Q: What does r²SCAN+U+rVV10 give for Cs2MnZrNb2O6F6 (space group C2/m)?
A: The calculated Eg is 2.9 eV.

In the lab, ZnGeAs2 (I-42d) shows a band gap of 1.15 eV (chalcopyrite, 300 K).
Q: What does HSE06 give for chalcopyrite ZnGeAs2 (space group I-42d)?
A: The calculated Eg is 1.0 eV.

Task: estimate the HSE06 result for ordered WGe0.5Si1.5 (space group P4mm).
Answer: calculated Eg 0.0 eV

Q: What does HSE06 give for Cs2In2TeS3 (space group C2/c)?
A: The calculated Eg is 2.4 eV.

Task: estimate the HSE06 result for ordered Ga0.5Al0.5I2 (space group Pnna).
Answer: calculated Eg 3.9 eV

In experiments on MoO3 (α, orthorhombic), the band gap is 3.0 eV (bulk, approximate value).
Q: What does HSE06 give for beta′-MoO3?
A: The calculated Eg is 2.8 eV.

Q: What does LDA give for ordered Ba0.5Ca0.5N2 (space group C2/m)?
A: The calculated Eg is 0.0 eV.

Q: What does r²SCAN give for Ti2BO (space group Cmcm)?
A: The calculated Eg is 0.0 eV.

Task: estimate the HSE06 result for Ca2Ru2O7 (space group P2_1).
Answer: calculated Eg 1.8 eV

Task: estimate the HSE06 result for HgGe2Si2O7 (space group P-1).
Answer: calculated Eg 4.3 eV

Q: What does DD-RSH-CAM with spin-orbit coupling give for Sb(BO3)(TeO3) (space group P21)?
A: The calculated Eg is 5.8 eV.

Q: What does HSE06 give for BAsO3 (space group R3c)?
A: The calculated Eg is 5.5 eV.

Task: estimate the HSE06+D3 result for BaMgCdAs2 (space group P4/nmm).
Answer: calculated Eg 0.9 eV

Q: What does r²SCAN+rVV10 give for Mg4Ru3OsB16 (space group Pm)?
A: The calculated Eg is 0.0 eV.

Task: estimate the HSE06 result for Hf3TiO2N4 (space group Ibca).
Answer: calculated Eg 2.7 eV

When AlN (2H, P63mc) is measured, the band gap is 6.2 eV (300 K).
Task: estimate the HSE06 result for B1 AlN.
Answer: calculated Eg 6.1 eV

Q: What does GGA-PBEsol give for KPd2Te2 (space group I4/mmm)?
A: The calculated Eg is 0.0 eV.

When In0.75Ga0.25P (P63mc) is measured, the band gap is 1.6 eV (nanostructure, 10 K, photoluminescence assigned to band-to-band emission).
Task: estimate the HSE06 result for ordered In0.75Ga0.25P (space group I-42m).
Answer: calculated Eg 1.6 eV

Measurements on In0.5Ga0.5As (alloy) find a band gap of 0.8 eV (polycrystal, 100 K, direct, n = 5e16 to 2.5e18 cm-3, photoconductivity).
Q: What does HSE06 give for ordered In0.5Ga0.5As (space group I-42d)?
A: The calculated Eg is 0.8 eV.

Task: estimate the r²SCAN result for Nb2VC2 (space group C2/m).
Answer: calculated Eg 0.0 eV

Q: What does HSE06 give for KSi2As3 (space group C2/c)?
A: The calculated Eg is 1.5 eV.

Task: estimate the HSE06 result for BiScS3 (space group P2_1/m).
Answer: calculated Eg 2.0 eV

Q: What does HSE06 give for Bi2PTeI (space group R3m)?
A: The calculated Eg is 1.1 eV.

Q: What does HSE06 give for Bi2O(SeO4)2 (space group C2/m)?
A: The calculated Eg is 4.5 eV.